Simulation summary

compound	space group	case	observed	functional	remark	EA [eV]
rutile (titanium dioxide)	-	(001) facet, 7.4 Å thick	TiO2 (rutile, P42/mnm): electron affinity = 4 eV (single crystal, vacuum-reduced n-type, derived using Au work function 4.9 eV, Au Schottky barrier height)	HSE06	-	3.50
Ge₃H	-	sheet, outermost H replaced by Cl	-	PBEsol	-	5.60
LiNbO3-type magnesium metasilicate	-	(112̄0) facet, 9.7 Å thick	-	PBEsol	-	3.04
ZrTiO4	Pmc21	(110) surface, 7.2 Å film	-	PBE	-	4.04
calcium sulfate	No. 216	(110) facet, 12.0 Å thick	-	HSE06@PBE	-	2.11
MgS₂	No. 166	(112̄0) facet, 10.0 Å thick	-	r2SCAN+D4	-	3.78
carbon	No. 227	(111) facet, 14.4 Å slab, dangling bonds saturated with H	-	r2SCAN	-	0.44
BaBrI	-	neutral Br vacancy in a sheet, 36-atom cell	-	PBEsol	doubtful	2.93
NaKSe	No. 216	(110) facet, 12.9 Å thick	-	r2SCAN	-	1.78
InSbSeTe2	R3m	sheet, 2 layers	-	LDA	-	5.00
magnesium sulfide	No. 186	(101̄0) facet, 7.0 Å thick	-	HSE06@PBE	-	3.59
chalcopyrite copper indium sulfide	No. 122	(110) facet, 7.9 Å thick	CuInS2 (chalcopyrite, I-42d): electron affinity = 4.04 eV	PBE+D4	-	4.38
lithium fluoride	No. 225	(001) facet, 10.0 Å thick	LiF (Fm-3m): electron affinity = 1 eV (nanostructure, 15 nm nanocrystalline film on Si(001), not epitaxial, (e)	rSCAN	-	0.45
BiSb3O2S4	-	sheet	-	r2SCAN	doubtful	3.54
hafnium oxide	-	(010) film, ≈8 Å thick, Hf → W substitution at the outermost Hf sites	-	r2SCAN	-	3.74
SnPbS₂	No. 12	(100) facet, 20.6 Å thick	-	HSE06	-	3.57
ordered In₀.₅Ga₀.₅Sb	No. 156	(112̄0) facet, 8.9 Å thick	-	HSE06	-	3.66
tetragonal silver gallium sulfide	-	(110) facet, 5.9 Å thick	-	HSE06@PBE	-	4.08
MgHg2S2Se	P3m1	(11-20) surface, 4.3 Å film	-	PBE	-	3.78
wurtzite zinc oxide	-	(101̄0) facet, 11.2 Å thick	electron affinity = 4.6 eV (single crystal, (10-10) face, sputtered and annealed, extrapolated to time zero after annealing, ARUPS)	HSE06@PBE	-	4.77
Be₂Na₂O₃	No. 14	(001) facet, 9.8 Å thick	-	r2SCAN	-	1.22
ZB indium phosphide	-	(110) facet, 12.5 Å thick	electron affinity = 4.4 eV ((110) face, derived from the photoelectric threshold)	PBEsol	-	4.11
CaPbTe2	-	(11-20) film, about 9 Å thick ({110} on the underlying cubic axes), with S for the outermost Te	-	PBEsol	-	3.12
rocksalt strontium telluride	-	(110) facet, 14.0 Å thick	SrTe (Fm-3m): electron affinity = 2.4 eV (temperature dependence of conductivity and thermionic emission)	HSE06+D3(BJ)	-	2.39